Calculated properties

crystal & space group & case & expt. & functional & remark & result \\
\hline
trigonal TaWN$_2$(11-20) slab & P3m1, no. 156 & thickness t = 4.5 Å & - & r2SCAN & - & density of states within about 0.2 eV of the Fermi level 0.321 states/eV per atom \\
hexagonal diamond Si & P63/mmc & (10-10) surface, 10.0 Å film, hydrogen-capped & bulk Si (4-layer polytype, P63/mmc): band gap 1.2 eV (optical transmission) & PBEsol & - & computed band gap 0.70 eV \\
orthorhombic AlOCl & Pmmn, no. 59 & isolated sheet, N = 2 layers & - & PBE+D3 & - & electron affinity 2.13 eV \\
B2 NiAl(110) slab & - & thickness t = 10.1 Å & - & PBEsol & - & mean distance to the nearest neighbour 2.441 Å; distance between the film's outermost nuclei 8.256 Å; shortest distance between two atoms 2.393 Å \\
monoclinic MnZnBr$_4$ & P2/m, no. 10 & isolated sheet, N = 2 layers & - & rev-vdW-DF2 & - & mean distance to the nearest neighbour 2.648 Å; height between the outermost atoms 9.264 Å; mean spacing of the layers 6.235 Å \\
I-Cu$_2$WS$_4$ & I-42m, no. 121 & isolated sheet, 1L & - & LDA & - & ionization potential 5.89 eV \\
monoclinic Hf$_6$C$_5$ & C2/m, no. 12 & - & - & r2SCAN & - & density of states within about 0.4 eV of the Fermi level 0.215 states/eV per atom \\
trigonal Cs$_2$PtC$_2$(11-20) slab & P-3m1, no. 164 & thickness t = 11.5 Å & - & PBE & - & computed smallest direct gap 1.109 eV \\
monoclinic AgAl$_6$ & C2/m, no. 12 & - & - & PBEsol & - & shortest distance between two atoms 2.759 Å \\
delafossite CuInO$_2$ & - & neutral Cu self-interstitial, -2% biaxial strain in the (0001) plane, 28-atom supercell & - & PBE & - & largest shift of a host atom 0.384 Å \\
InTe & P63/mmc & sheet, 1 layer & - & SevenNet-0+D3(BJ) (machine-learned potential) & - & cleavage energy 0.32 J/m² \\
chalcopyrite-type ZnSnP$_2$ & - & Sb dopant on a Sn site, substitution level 1/8 & - & PBEsol & - & substitution energy 1.27 eV \\
MoS$_2$ & - & Re dopant on a Mo site in a sheet, 14.3% Re substitution & - & PBE & doubtful: the moment doesn't fit the electron count, so bands are partly filled on this k-mesh & net spin moment of the cell 0.555 μB; largest spin moment on one atom 0.143 μB \\
diaspore (HAlO2) & Pnma & (010) surface, 7.1 Å film & HAlO2 (boehmite, Cmcm): mean surface energy 0.5 J/m² (surface enthalpy) & PBE & doubtful: it includes the strain energy of another functional's geometry & surface energy 1.69 J/m² \\
rhombohedral Zr$_2$BC & R-3m, no. 166 & - & - & PET-OMat-S (machine-learned potential) & - & lowest optical phonon at the zone centre (negative if imaginary) 178.0 cm⁻¹ \\
fluorite-type PtAl2 & Fm-3m & (110) surface, 10.4 Å film & - & optB86b-vdW & - & density of states within about 0.2 eV of the Fermi level 0.453 states/eV per atom \\